Simulation summary

Task: estimate the r2SCAN result for Ca3Y3Pd6H (R3) (no spin).
Answer: cell volume per atom 21.2 Å3/atom

Experimentally, NdPO4 (P21/c) has a volume of 12.14 Å³/atom (diffraction).
Task: estimate the r2SCAN result for NdPO4 (P21/c, #14).
Answer: cell volume per atom 12.3 Å3/atom

Q: What does r2SCAN+rVV10 give for Rb2SnOF4 (P4/mmm, #123)?
A: The cell volume per atom is 19.1 Å3/atom.

Q: What does vdW-DF3-opt2 give for La2PBr2 (R-3m, #166)?
A: The cell volume per atom is 30.9 Å3/atom.